DFT results

alpha-alane (aluminum hydride), -2.25% biaxial strain in the (10-10) plane, other dimensions held by PBE → total energy per atom referenced to zero strain 3.092 meV per atom, mean biaxial stress (tension positive) -2.687 GPa
GeSSe (space group No. 156) by optB88-vdW → frequency of the lowest Γ-point optical mode (negative values denote imaginary frequencies) 124.8 cm-1
Sr2SnRuO6 (space group No. 123) by HSE06 → largest on-site spin moment 1.494 μB
W2S3Se (space group No. 156), +2.4% biaxial strain in the (0001) plane by PBE+D3(BJ) → total energy per atom referenced to zero strain 17.38 meV per atom, mean biaxial stress (tension positive) 6.278 GPa
rock-salt PbTe (space group Fm-3m) by PBEsol → V/N 33.4 Å^3/atom; vs experimental value: volume = 33.73 Å³/atom (diffraction)
Ta2NbMoCo8 (space group No. 156) by PET-OMat-S (machine-learned potential) → C44 79.80 GPa
rutile-type iridium oxide, -0.75% biaxial strain in the (001) plane by PBEsol → strain perpendicular to the (001) plane 0.490 %
TaNb5Bi6 (space group No. 8) by PET-MAD-S 1.6 (machine-learned potential) (remark: without LO-TO splitting) → maximum zone-center phonon frequency (no LO-TO splitting) 227 cm-1
CeCu2SiGe (space group No. 107), +1.6% biaxial strain in the (100) plane by LDA → theoretical bandgap 0.00 eV
Cd3SnS4 (space group Pm-3m) by r2SCAN → V/N 21.2 Å^3/atom
SnGeSi2O8 (space group No. 143) by MACE-MPA-0 (machine-learned potential) → ΔHf -2.28 eV per atom
kesterite copper zinc germanium selenide by PET-OMat-S+D3(BJ) (machine-learned potential) → bulk modulus B 66 GPa